Relaxed structures from a DFT study of interstitial Ag in MoS2 (R3m)

They can include metastable forms and reference structures, such as a clean host or a free molecule. Learned potentials proposed many of the starting structures, and made any amorphous part.

A periodic cell (AgMo16S32, charge +1), relaxed in r2SCAN+rVV10 with forces of up to 0.20 eV/Å left:
49
Lattice="6.3508 -3.6667 -6.1949 0 7.3333 -6.1949 6.3508 3.6667 6.1949" pbc="T T T"
Ag 7.938 4.537 -9.191
S 4.793 6.378 -7.758
S 7.94 0.935 -7.749
S 6.265 3.598 -7.675
Mo 6.343 1.788 -6.158
Mo 4.735 4.57 -6.163
Mo 7.94 4.562 -6.159
Mo 6.333 7.33 -6.166
Mo 9.549 7.33 -6.166
S 6.348 -1.851 -4.733
S 1.59 6.389 -4.738
S 7.94 0.849 -4.631
S 4.748 0.876 -4.623
S 3.153 3.644 -4.626
S 6.341 3.645 -4.613
S 9.54 3.645 -4.614
S 4.72 6.422 -4.637
S 7.941 6.405 -4.617
S 11.161 6.422 -4.637
S 3.201 1.831 -1.611
S 6.366 1.812 -1.557
S 9.515 1.812 -1.557
S 4.771 4.575 -1.552
S 11.109 4.575 -1.551
S 6.348 7.298 -1.556
S 9.534 7.298 -1.556
S 4.737 10.045 -1.564
S 7.941 10.034 -1.615
S 7.941 -0.85 -1.486
S 7.941 4.562 -1.542
S 3.264 7.265 -1.481
Mo 3.183 -0.023 -0.076
Mo 1.59 2.741 -0.072
Mo 4.787 2.741 -0.025
Mo 7.941 2.726 0.011
Mo 11.094 2.741 -0.025
Mo 3.186 5.454 0.037
Mo 6.354 5.478 0.013
Mo 9.527 5.478 0.013
Mo 4.796 8.237 0.031
Mo 7.94 8.204 -0.029
S 3.182 1.815 1.462
S 6.345 1.829 1.567
S 9.536 1.829 1.567
S 4.782 4.543 1.572
S 7.94 4.559 1.569
S 6.377 7.311 1.569
S 6.329 5.497 4.584
Mo 6.347 3.643 6.118

A periodic cell (AgMo16S32, atomic moments summing to 0.8 μB), relaxed in r2SCAN+rVV10:
49
Lattice="6.3508 -3.6667 -6.1949 0 7.3333 -6.1949 6.3508 3.6667 6.1949" pbc="T T T"
Ag 7.939 4.545 -9.195
S 4.795 6.379 -7.752
S 11.084 6.379 -7.753
S 6.273 3.605 -7.661
Mo 6.358 1.784 -6.154
Mo 9.524 1.785 -6.155
Mo 4.729 4.57 -6.158
Mo 6.338 7.331 -6.158
Mo 9.544 7.329 -6.158
Mo 7.943 4.561 -6.128
S 6.343 -1.846 -4.739
S 1.589 6.383 -4.736
S 7.94 0.847 -4.622
S 4.749 0.875 -4.634
S 3.148 3.643 -4.624
S 6.335 3.641 -4.598
S 9.547 3.641 -4.597
S 4.72 6.422 -4.636
S 7.94 6.416 -4.592
S 11.162 6.422 -4.636
S 3.196 1.828 -1.62
S 6.37 1.807 -1.562
S 9.51 1.807 -1.56
S 1.588 4.602 -1.568
S 7.94 4.56 -1.557
S 6.346 7.3 -1.563
S 9.534 7.299 -1.565
S 7.94 -0.85 -1.481
S 4.765 4.58 -1.55
S 11.113 4.579 -1.549
S 3.255 7.272 -1.467
Mo 3.177 -0.024 -0.077
Mo 1.589 2.742 -0.075
Mo 4.795 2.734 -0.04
Mo 7.94 2.728 0.007
Mo 11.09 2.735 -0.04
Mo 6.365 5.476 0.005
Mo 9.517 5.477 0.006
Mo 4.8 8.237 0.036
Mo 7.943 8.198 -0.04
S 3.187 1.822 1.456
S 6.348 1.832 1.571
S 9.533 1.832 1.57
S 4.782 4.541 1.56
S 7.94 4.561 1.568
S 6.383 7.309 1.569
S 7.94 2.704 4.566
S 6.332 5.495 4.573
Mo 6.353 3.643 6.117

A periodic cell (AgMo16S32, charge +1), relaxed in r2SCAN+rVV10 with forces of up to 0.34 eV/Å left:
49
Lattice="6.3508 -3.6667 -6.1949 0 7.3333 -6.1949 6.3508 3.6667 6.1949" pbc="T T T"
S 6.3 3.665 -7.807
S 9.479 3.695 -7.808
S 7.79 6.352 -7.717
Mo 6.281 1.829 -6.289
Mo 7.883 4.541 -6.211
Mo 4.716 4.564 -6.245
Mo 9.481 7.318 -6.21
S 7.884 0.912 -4.806
S 6.348 -1.819 -4.706
S 4.723 0.91 -4.7
S 3.128 3.644 -4.693
S 6.286 3.627 -4.684
S 9.484 3.605 -4.69
S 1.567 6.398 -4.692
S 4.688 6.397 -4.687
S 7.879 6.401 -4.666
S 11.084 6.402 -4.672
Ag 9.452 -0.16 -3.067
S 3.131 1.792 -1.686
S 1.52 4.591 -1.678
S 4.74 4.59 -1.679
S 4.726 -0.948 -1.62
S 6.333 1.796 -1.63
S 9.481 1.889 -1.561
S 7.907 4.566 -1.626
S 11.054 4.567 -1.627
S 6.309 7.331 -1.616
S 9.481 7.319 -1.607
S 4.81 10.025 -1.533
Mo 3.13 -0.052 -0.103
Mo 1.533 2.731 -0.15
Mo 4.728 2.734 -0.147
Mo 3.131 5.495 -0.135
Mo 6.33 5.495 -0.095
Mo 9.481 5.479 -0.06
Mo 7.895 8.231 -0.053
Mo 6.269 -0.007 -0.022
Mo 7.878 2.747 -0.043
Mo 11.086 2.747 -0.045
Mo 4.728 8.211 -0.023
S 3.132 1.799 1.363
S 4.729 4.577 1.394
S 9.482 1.829 1.512
S 6.264 1.85 1.493
S 7.888 4.578 1.495
S 6.323 7.297 1.507
S 7.885 2.718 4.571
S 6.278 5.466 4.559
Mo 6.341 3.659 6.164

A periodic cell (AgMo32S64, atomic moments summing to 0.8 μB), relaxed in r2SCAN+rVV10:
97
Lattice="-12.7017 0 0 -6.3508 -11 0 -6.3508 -3.6667 12.3898" pbc="T T T"
Mo -19.047 -10.993 0.047
Mo -15.881 -10.996 0.046
Mo -17.466 -8.251 0.045
Mo -12.722 -10.986 0.087
Mo -9.505 -10.982 0.087
Mo -14.29 -8.247 0.052
Mo -11.112 -8.242 0.054
Mo -7.939 -8.245 0.052
Mo -15.871 -5.518 0.086
Mo -12.7 -5.497 0.054
Mo -9.528 -5.498 0.054
Mo -6.357 -5.523 0.086
Mo -14.266 -2.739 0.087
Mo -11.114 -2.747 0.053
Mo -7.965 -2.737 0.087
Mo -4.764 -2.747 0.097
S -15.883 -9.166 1.598
S -6.346 -9.165 1.6
S -12.705 -9.148 1.618
S -9.521 -9.146 1.62
S -14.277 -6.426 1.618
S -11.115 -6.414 1.604
S -7.952 -6.427 1.62
S -4.762 -6.44 1.627
S -12.684 -3.669 1.621
S -9.545 -3.67 1.621
S -6.36 -3.67 1.634
S -3.167 -3.669 1.637
S -11.114 -0.908 1.6
S -7.963 -0.9 1.631
S -4.763 -0.905 1.635
S -1.562 -0.9 1.629
S -11.112 -8.268 4.53
S -12.717 -5.486 4.53
S -9.508 -5.485 4.529
S -19.043 -10.992 4.599
S -15.885 -10.993 4.598
S -12.717 -11.012 4.569
S -9.511 -11.01 4.57
S -17.464 -8.257 4.598
S -14.316 -8.263 4.564
S -7.91 -8.262 4.563
S -15.897 -5.502 4.566
S -6.332 -5.501 4.569
S -14.293 -2.729 4.567
S -11.113 -2.716 4.564
S -7.932 -2.728 4.568
S -4.762 -2.746 4.586
Mo -14.288 -10.083 6.138
Mo -11.119 -10.106 6.092
Mo -7.938 -10.08 6.137
Mo -15.877 -7.325 6.137
Mo -12.71 -7.333 6.071
Mo -9.516 -7.332 6.072
Mo -6.351 -7.326 6.137
Mo -14.313 -4.571 6.093
Mo -11.113 -4.571 6.073
Mo -7.919 -4.568 6.095
Mo -4.762 -4.579 6.134
Mo -12.702 -1.831 6.137
Mo -9.523 -1.831 6.138
Mo -6.351 -1.829 6.135
Mo -3.176 -1.831 6.133
Mo -17.465 -10.081 6.159
S -11.113 -8.263 7.608
S -12.716 -5.49 7.61
S -9.513 -5.49 7.613
S -19.061 -11.003 7.706
S -15.868 -11.003 7.705
S -12.693 -10.998 7.688
S -9.538 -10.996 7.68
S -17.464 -8.235 7.704
S -14.271 -8.235 7.676
S -7.956 -8.236 7.677
S -15.874 -5.489 7.687
S -6.354 -5.488 7.685
S -14.294 -2.757 7.682
S -11.114 -2.768 7.676
S -7.933 -2.755 7.686
S -4.762 -2.747 7.695
Ag -11.119 -6.418 9.366
S -22.226 -12.83 10.879
S -19.055 -12.834 10.896
S -15.872 -12.833 10.894
S -12.703 -12.829 10.876
S -20.642 -10.082 10.894
S -17.465 -10.079 10.884
S -14.288 -10.084 10.892
S -11.112 -10.075 10.902
S -9.456 -7.367 10.947
S -19.05 -7.326 10.893
S -15.879 -7.326 10.893
S -17.464 -4.583 10.878
S -14.286 -4.583 10.9
S -7.938 -4.583 10.903
S -12.772 -7.37 10.951
S -11.112 -4.502 10.952

A periodic cell (AgMo32S64, charge +1), relaxed in r2SCAN+rVV10:
97
Lattice="-12.7017 0 0 -6.3508 -11 0 -6.3508 -3.6667 12.3898" pbc="T T T"
Mo -19.049 -10.997 0.04
Mo -15.881 -10.998 0.039
Mo -17.465 -8.254 0.04
Mo -14.29 -8.249 0.047
Mo -11.114 -8.249 0.05
Mo -7.939 -8.249 0.047
Mo -11.114 -2.749 0.047
Mo -12.72 -10.983 0.073
Mo -9.508 -10.982 0.074
Mo -15.872 -5.523 0.075
Mo -12.702 -5.499 0.05
Mo -9.527 -5.499 0.051
Mo -6.357 -5.524 0.076
Mo -14.265 -2.742 0.075
Mo -7.963 -2.742 0.075
Mo -4.763 -2.749 0.069
S -15.882 -9.17 1.593
S -12.707 -9.153 1.612
S -9.521 -9.152 1.613
S -6.346 -9.169 1.594
S -14.28 -6.428 1.613
S -11.114 -6.417 1.601
S -7.949 -6.428 1.614
S -4.763 -6.441 1.621
S -12.687 -3.669 1.613
S -9.542 -3.669 1.613
S -6.354 -3.668 1.616
S -3.172 -3.667 1.615
S -11.114 -0.911 1.594
S -7.96 -0.904 1.62
S -4.763 -0.912 1.614
S -1.566 -0.903 1.62
S -11.113 -8.272 4.529
S -12.721 -5.487 4.529
S -9.505 -5.487 4.529
S -19.044 -10.994 4.589
S -15.885 -10.994 4.588
S -12.714 -11.013 4.564
S -9.513 -11.013 4.564
S -17.465 -8.259 4.588
S -14.315 -8.263 4.556
S -7.912 -8.263 4.556
S -15.895 -5.503 4.564
S -6.332 -5.503 4.564
S -14.295 -2.732 4.564
S -11.114 -2.72 4.556
S -7.933 -2.731 4.564
S -4.763 -2.749 4.58
Mo -17.465 -10.082 6.15
Mo -14.29 -10.083 6.128
Mo -11.114 -10.109 6.096
Mo -7.939 -10.083 6.128
Mo -15.878 -7.331 6.128
Mo -12.713 -7.338 6.066
Mo -9.515 -7.338 6.066
Mo -6.351 -7.331 6.128
Mo -14.312 -4.569 6.096
Mo -11.114 -4.569 6.066
Mo -7.916 -4.569 6.096
Mo -4.764 -4.583 6.129
Mo -12.703 -1.832 6.129
Mo -9.526 -1.832 6.128
Mo -6.352 -1.832 6.129
Mo -3.176 -1.832 6.129
S -11.114 -8.272 7.597
S -12.721 -5.487 7.599
S -9.507 -5.487 7.599
S -19.061 -11.004 7.696
S -15.869 -11.003 7.696
S -12.696 -10.999 7.677
S -9.532 -11 7.678
S -17.465 -8.24 7.696
S -14.273 -8.239 7.668
S -7.955 -8.239 7.668
S -15.875 -5.493 7.678
S -6.353 -5.493 7.678
S -14.293 -2.754 7.678
S -11.114 -2.768 7.668
S -7.935 -2.754 7.678
S -4.763 -2.749 7.689
Ag -11.117 -6.423 9.359
S -22.226 -12.832 10.873
S -19.057 -12.831 10.887
S -15.872 -12.83 10.887
S -12.703 -12.832 10.872
S -20.641 -10.088 10.888
S -17.465 -10.083 10.883
S -14.288 -10.088 10.888
S -11.114 -10.081 10.895
S -12.781 -7.379 10.941
S -9.447 -7.378 10.94
S -19.048 -7.33 10.888
S -15.881 -7.33 10.888
S -17.464 -4.585 10.872
S -14.288 -4.585 10.894
S -7.939 -4.584 10.894
S -11.113 -4.492 10.938

A periodic cell (AgMo16S32, charge +1), relaxed in HSE06:
49
Lattice="6.3508 -3.6667 -6.1949 0 7.3333 -6.1949 6.3508 3.6667 6.1949" pbc="T T T"
Ag 7.938 4.542 -9.202
S 4.759 0.911 -7.729
S 7.94 0.935 -7.733
S 4.794 6.378 -7.737
S 11.086 6.379 -7.737
S 6.269 3.601 -7.649
Mo 6.345 1.787 -6.158
Mo 4.736 4.568 -6.16
Mo 6.334 7.33 -6.162
Mo 9.547 7.33 -6.163
Mo 7.941 4.562 -6.149
S 6.341 -1.846 -4.762
S 1.59 6.38 -4.764
S 7.941 0.848 -4.651
S 4.721 6.421 -4.655
S 11.161 6.421 -4.655
S 4.75 0.877 -4.644
S 3.153 3.642 -4.645
S 6.341 3.642 -4.628
S 9.54 3.642 -4.628
S 7.941 6.408 -4.63
S 3.202 1.83 -1.593
S 7.94 10.034 -1.595
S 7.94 -0.849 -1.46
S 6.367 1.811 -1.538
S 9.513 1.811 -1.538
S 4.77 4.578 -1.534
S 7.94 4.563 -1.523
S 3.259 7.268 -1.455
S 6.345 7.3 -1.536
S 9.535 7.299 -1.536
Mo 3.185 -0.026 -0.076
Mo 1.59 2.74 -0.074
Mo 4.791 2.742 -0.029
Mo 7.941 2.726 0.009
Mo 11.091 2.742 -0.029
Mo 3.186 5.453 0.037
Mo 6.354 5.477 0.011
Mo 9.528 5.477 0.012
Mo 4.794 8.235 0.034
Mo 7.941 8.199 -0.03
S 3.189 1.82 1.434
S 6.345 1.831 1.547
S 9.536 1.831 1.547
S 7.94 4.56 1.548
S 6.377 7.309 1.55
S 4.781 4.543 1.55
S 6.327 5.497 4.601
Mo 6.346 3.641 6.119

A periodic cell (AgMo16S32, net moment 1 μB), relaxed in HSE06 with forces of up to 0.11 eV/Å left:
49
Lattice="6.3508 -3.6667 -6.1949 0 7.3333 -6.1949 6.3508 3.6667 6.1949" pbc="T T T"
Ag 7.939 4.546 -9.201
S 4.759 0.912 -7.73
S 7.94 0.933 -7.732
S 4.793 6.378 -7.736
S 11.087 6.377 -7.737
S 6.272 3.605 -7.636
Mo 6.348 1.771 -6.157
Mo 4.718 4.583 -6.16
Mo 6.311 7.342 -6.16
Mo 9.57 7.338 -6.16
Mo 7.945 4.552 -6.135
S 6.339 -1.845 -4.764
S 1.589 6.382 -4.768
S 7.941 0.843 -4.653
S 4.717 6.421 -4.652
S 11.165 6.421 -4.652
S 4.745 0.874 -4.649
S 3.149 3.638 -4.646
S 6.327 3.635 -4.631
S 9.555 3.634 -4.629
S 7.94 6.419 -4.637
S 3.204 1.829 -1.592
S 7.94 10.036 -1.589
S 6.369 1.809 -1.538
S 9.512 1.809 -1.537
S 4.77 4.578 -1.536
S 7.94 4.56 -1.529
S 6.344 7.297 -1.539
S 9.536 7.296 -1.541
S 7.94 -0.852 -1.444
S 3.258 7.27 -1.443
Mo 3.191 -0.021 -0.074
Mo 1.589 2.74 -0.076
Mo 4.796 2.746 -0.032
Mo 7.939 2.73 0.006
Mo 11.088 2.746 -0.032
Mo 3.183 5.438 0.038
Mo 6.359 5.477 0.007
Mo 9.521 5.478 0.008
Mo 4.809 8.249 0.035
Mo 7.942 8.188 -0.033
S 3.191 1.823 1.431
S 6.346 1.837 1.545
S 9.535 1.836 1.544
S 4.786 4.54 1.546
S 7.94 4.56 1.543
S 6.381 7.305 1.547
S 6.326 5.496 4.602
Mo 6.338 3.646 6.12

A periodic cell (AgMo16S32, charge +1), relaxed in DD-RSH-CAM with forces of up to 0.13 eV/Å left:
49
Lattice="6.3508 -3.6667 -6.1949 0 7.3333 -6.1949 6.3508 3.6667 6.1949" pbc="T T T"
Ag 7.938 4.542 -9.205
S 4.759 0.912 -7.729
S 7.94 0.936 -7.732
S 4.795 6.378 -7.736
S 11.085 6.378 -7.737
S 6.268 3.601 -7.643
Mo 6.345 1.786 -6.156
Mo 4.735 4.568 -6.158
Mo 6.334 7.331 -6.161
Mo 9.548 7.331 -6.161
Mo 7.941 4.562 -6.145
S 6.339 -1.845 -4.767
S 1.59 6.378 -4.77
S 7.941 0.847 -4.651
S 4.72 6.422 -4.655
S 11.162 6.422 -4.655
S 4.749 0.876 -4.645
S 3.152 3.642 -4.645
S 6.34 3.642 -4.626
S 9.541 3.642 -4.626
S 7.941 6.409 -4.628
S 3.202 1.83 -1.595
S 7.94 10.034 -1.597
S 7.94 -0.847 -1.454
S 6.367 1.811 -1.538
S 9.513 1.811 -1.538
S 4.77 4.578 -1.534
S 7.94 4.563 -1.523
S 6.344 7.299 -1.536
S 9.536 7.299 -1.536
S 3.26 7.268 -1.448
Mo 3.185 -0.026 -0.078
Mo 1.59 2.74 -0.076
Mo 4.792 2.743 -0.031
Mo 7.941 2.726 0.009
Mo 11.09 2.743 -0.031
Mo 3.186 5.452 0.039
Mo 6.354 5.477 0.011
Mo 9.528 5.477 0.011
Mo 4.795 8.235 0.036
Mo 7.941 8.198 -0.032
S 3.191 1.821 1.428
S 6.345 1.833 1.547
S 9.536 1.832 1.547
S 4.782 4.543 1.55
S 7.94 4.56 1.547
S 6.378 7.309 1.549
S 6.327 5.497 4.6
Mo 6.346 3.641 6.116

A periodic cell (AgMo16S32, net moment 1 μB), relaxed in DD-RSH-CAM with forces of up to 0.10 eV/Å left:
49
Lattice="6.3508 -3.6667 -6.1949 0 7.3333 -6.1949 6.3508 3.6667 6.1949" pbc="T T T"
Ag 7.939 4.546 -9.204
S 4.759 0.913 -7.73
S 7.94 0.934 -7.733
S 4.794 6.378 -7.735
S 11.086 6.377 -7.736
S 6.27 3.604 -7.63
Mo 6.348 1.77 -6.155
Mo 4.717 4.582 -6.158
Mo 6.311 7.342 -6.158
Mo 9.569 7.339 -6.158
Mo 7.945 4.552 -6.13
S 6.338 -1.844 -4.77
S 1.589 6.38 -4.773
S 7.941 0.842 -4.652
S 4.716 6.422 -4.652
S 11.166 6.422 -4.652
S 4.744 0.873 -4.649
S 3.148 3.638 -4.646
S 6.326 3.635 -4.627
S 9.556 3.633 -4.625
S 7.94 6.421 -4.633
S 3.203 1.829 -1.594
S 7.94 10.036 -1.592
S 6.37 1.809 -1.539
S 9.511 1.808 -1.537
S 4.77 4.579 -1.535
S 7.94 4.56 -1.53
S 6.343 7.297 -1.54
S 9.537 7.296 -1.541
S 7.939 -0.85 -1.44
S 3.26 7.27 -1.438
Mo 3.191 -0.022 -0.076
Mo 1.589 2.741 -0.078
Mo 4.797 2.745 -0.035
Mo 7.939 2.73 0.005
Mo 11.087 2.745 -0.034
Mo 3.182 5.438 0.04
Mo 6.36 5.476 0.007
Mo 9.52 5.478 0.007
Mo 4.809 8.248 0.037
Mo 7.942 8.187 -0.035
S 3.193 1.824 1.425
S 6.346 1.838 1.546
S 9.535 1.838 1.544
S 4.786 4.539 1.545
S 7.941 4.56 1.544
S 6.383 7.305 1.547
S 6.326 5.496 4.6
Mo 6.338 3.646 6.117
